Simulation summary

Formula; Symmetry; measured; Theory; Result
HgSnAs2; I-42d; -; HSE06+D3; "volumetric mass density 7.15 g/cm³; signed distance to the hull of all other phases (positive above) 28 meV atom⁻¹"
Hf₃GeO₈; P4̄3m; -; r²SCAN; "a-axis lattice thermal conductivity at 300 K (r2SCAN, phonon BTE) 6.83 W/mK; b-axis κl at T = 300 K obtained by solving the BTE with the r²SCAN functional 6.83 W/mK; c-axis κ_lat at 300 K from first-principles Boltzmann transport (r²SCAN) 6.83 W/mK; cutoff MFP giving half of the total lattice thermal conductivity at 300 K by the BTE with the r2SCAN meta-GGA 37.8 nm; κL (avg., isotopically pure, 300 K, r2SCAN-BTE) 6.85 W/mK; four-phonon scattering fraction for heat-carrying modes at 300 K from the Boltzmann transport equation with r2SCAN 5.2 %"
YIn; Cmcm; YIn (Pm-3m): volume = 27.65 Å³/atom (diffraction); r²SCAN; mean atomic volume 28.3 A^3/atom
NaCd; Fd3̄m; -; r²SCAN; "volumetric mass density 4.69 g/cm³; signed distance to the hull of all other phases (positive above) 10 meV atom⁻¹; cohesive energy Ec 1.18 eV atom⁻¹; density of states at the Fermi energy 0.40 per eV per atom"